Simulation summary

formula & space group & case & method & remark & result & measured \\
\hline
WSi$_4$C$_5$ & R3m & - & DFT-PBEsol & - & density of states within about 0.4 eV of the Fermi level 0.214 states/eV per atom & - \\
Zr$_3$Ta$_2$C$_5$ & C2/m & (100) face, 9.3 Å film & DFT (r2SCAN) & - & density of states within about 0.2 eV of the Fermi level 0.500 states/eV per atom & - \\
Y$_5$Ni$_2$Sn & Fmmm & neutral Y monovacancy (14-fold site), 32-atom cell & DFT-PBEsol & - & density of states within about 0.4 eV of the Fermi level 1.047 states/eV per atom & - \\
Sc$_4$Rh$_2$PdZn & R-3m & Sc-site Ta (next to 1 Pd, 4 Rh and 3 Zn), 1 in 16 & SevenNet-l3i5 (machine-learned potential) & - & substitution energy 1.1 eV & - \\
Pb2SeTe & C2/m & In substituting for Pb (site 2 of 2), 1 in 18 & hybrid DFT (HSE06) & doubtful: the cells may differ in a second way, such as a distortion that only some of them made, so their differences needn't come from the stated change & calculated widest gap near the Fermi level 0.259 eV & undoped PbSe0.5Te0.5 (alloy, Fm-3m): band gap = 0.3 eV (300 K, optical gap) \\
Y$_2$Au$_2$Bi & P4/mbm & - & PET-OMat-S (machine-learned potential) & - & lowest optical phonon at the zone centre (negative if imaginary) 39.31 cm⁻¹ & - \\
YTaN$_2$ & P6$_3$/mmc & - & DFT (r2SCAN) & - & lattice constant a 3.172 Å; lattice constant c 11.07 Å; density 10.26 g/cm³; mean distance to the nearest neighbour 2.269 Å; shortest distance between two atoms 2.242 Å & - \\
Ta$_5$Nb$_4$Pd & P4/mmm & neutral Ta monovacancy (next to 8 Nb and 6 Ta), 40-atom cell, from the pure elements & DFT-PBEsol & - & formation energy 3.2 eV & - \\